Crystal  Space group  Case  Functional  Remark  Longitudinal sound velocity vl (polycrystalline) [km/s]  Polycrystalline shear wave velocity [km/s]  Debye temperature derived from elastic moduli [K]  observed
BaCa3Ir2Ag2N2  Fmmm  -  PBEsol  -  4.317  2.380  289.9  -
ZrAu2In  Pmmm  -  PBEsol  -  3.337  1.296  163.2  -
monoclinic Ca2SnTe2Se  C2/m, no. 12  -  PBEsol  doubtful: it relaxed to a cell whose proportions differ from the given one's by over 8%  3.999  2.294  245.1  -
orthorhombic La2Zn3Ge  Pmm2, no. 25  -  PBEsol  -  4.140  2.293  269.3  -
orthorhombic La2Cu3Ge  Pmm2, no. 25  -  PBEsol  -  3.847  1.716  209.7  -
cubic MgZrNi4  F-43m, no. 216  -  PET-OMat-S (machine-learned potential)  -  5.894  3.240  453.0  -
hexagonal TiAg2  P6/mmm, no. 191  -  PBEsol  -  4.614  2.205  290.3  -
NaCl-type tin arsenide  -  at 4 GPa  PET-OMAD-S (machine-learned potential)  -  4.230  2.109  251.0  SnAs (Fm-3m) at ambient pressure: Debye temperature = 204 K (single crystal, calorimetric, T^3 term of low-temperature specific heat)